Compound  Symmetry  Case  observed  Functional  Remark  Net moment [μB per atom]
HfRuCoNi  F-43m  -  -  PBE+rVV10L  -  0.65
Fe3Al  Fm-3m  -  saturation moment per atom 1.3 μB  GGA-PBE  -  1.50
Na4CuPdF8  P-1  biaxially strained by +2.4% in the (001) plane  -  PBEsol+U  -  0.07
Bi2AlFeO6  Cm  lattice fixed to that of Bi2RuFeO6  -  revTPSS  -  0.50
Fe4InAlB4  Cmmm  -  -  LAK  not the ground state  0.62
Ba3Cr2MoO9  P63/mmc  -  -  r2SCAN meta-GGA  -  0.00
LaFeO3  Pm-3m  -  LaFeO3 (orthorhombic perovskite, Pnma): saturation moment per atom 0.0088 μB (single crystal, in a saturating field, weak ferromagnetic moment of canted antiferromagnet, bulk)  GGA-PBEsol  -  0.54
EuZn2Ge2  P4/nmm  biaxially strained by +1.5% in the (110) plane  unstrained EuZn2Ge2 (I4/mmm): saturation moment per atom 1.32 μB (powder, in a saturating field, 2 K, magnetization at 5.5 T)  GGA-PBEsol  -  1.37
Sr2HfMnO6  P4/mmm  -2% uniaxial strain along [001]  -  GGA-PBEsol  not the ground state  0.30
CuNi3O2F6  P2_1/c  -  -  r2SCAN meta-GGA  -  0.75
LiEu2Ge2  P4/mbm  -  -  PBE+U  -  2.92
Fe2PdPt3Ni2  Pmmm  -  -  TPSS  -  1.19
MnCu3N  P4/mmm  -  -  DFT-LDA  not the ground state  0.62
Mn5Cu4As4  C2/m  -  -  GGA-PBE  -  0.00
TiBiFe2O6  R3  -  -  GGA-PBE  -  0.01
LiSr3IrO6  R-3c  biaxially strained by +0.5% in the (0001) plane  -  GGA-PBE  -  0.18